At the PBE level, Cu$_{2}$InAlO$_{4}$ (C2/m) (remark: doubtful: it includes the strain energy of another functional's geometry) shows a formation enthalpy of -1.54 eV/atom.
At the MACE-MPA-0 (machine-learned potential) level, a free-standing 2D crystal of hafnium(IV) telluride (HfTe$_{2}$) (P$\bar{3}$m1) (1 layer thick) (remark: doubtful: it includes the strain energy of another functional's geometry) shows a formation enthalpy of -0.84 eV/atom.
At the PET-OMat-S (machine-learned potential) level, NiAsP (Pca2$_{1}$) shows a formation enthalpy of -0.30 eV/atom.
At the r²SCAN level, Sc$_{3}$In$_{2}$N$_{5}$ (Immm) shows a formation enthalpy of -1.28 eV/atom.
According to LDA, rhodium(IV) oxide (RhO$_{2}$) (P4$_{2}$/mnm) (remark: doubtful: it includes the strain energy of another functional's geometry) has a formation enthalpy of -1.16 eV/atom. Measurements on it find a formation enthalpy of -245 kJ/mol (extrapolated from measurements at 850 to 1,050 K, at 298 K, from a solid-state electrochemical cell's emf).
According to PBE, In$_{5}$GaAs$_{6}$ (Cm) has a formation enthalpy of -0.25 eV/atom.
At the PET-OMat-S (machine-learned potential) level, Pb$_{2}$SSe (R$\bar{3}$m) shows a formation enthalpy of -0.56 eV/atom.
According to PET-OMAD-S (machine-learned potential), GaAl$_{5}$As$_{2}$P$_{4}$ (Pm) has a formation enthalpy of -0.49 eV/atom.
At the PBEsol level, LiPdAgIn (F$\bar{4}$3m) shows a formation enthalpy of -0.40 eV/atom.
According to LDA, CdHgAsI (R3m) has a formation enthalpy of -0.24 eV/atom.
At the SevenNet-0 (machine-learned potential) level, a free-standing 2D crystal of Cr$_{2}$AsPS$_{8}$ shows a formation enthalpy of -0.37 eV/atom.
At the PBEsol level, TiMoNi$_{4}$ (C2/m) shows a formation enthalpy of -0.27 eV/atom.
According to PBE, VMn (Pm$\bar{3}$m) has a formation enthalpy of -0.30 eV/atom.
According to MACE-MPA-0 (machine-learned potential), Sc$_{2}$AlN$_{3}$ (C2/m) has a formation enthalpy of -1.63 eV/atom.
At the r2SCAN+D3(BJ) level, vanadium oxymonochloride (VOCl) (Pmmn) shows a formation enthalpy of -2.22 eV/atom. Experimentally, it has a formation enthalpy of -607 kJ/mol (298.15 K).
At the LDA level, PbGeBi2Te5 (P1) (remark: doubtful: it includes the strain energy of another functional's geometry) shows a formation enthalpy of -0.15 eV/atom.